- cubic MoRb4S4 (P-43m, No. 215), strained +3.6% in shear between [110] and [001]: PBEsol largest spin moment on one atom 1.339 μB, energy relative to the unstrained cell 0.862 meV/atom, shear stress 0.243 GPa
- rhombohedral Mn2O3 (dimanganese trioxide) (R-3, No. 148), -3% biaxial strain in (0001), no Poisson relaxation: r2SCAN largest spin moment on one atom 4.654 μB [observed: unstrained Mn2O3 (Pbca): ordered moment 4.2 μB (for Mn, 2 K, neutron powder diffraction)]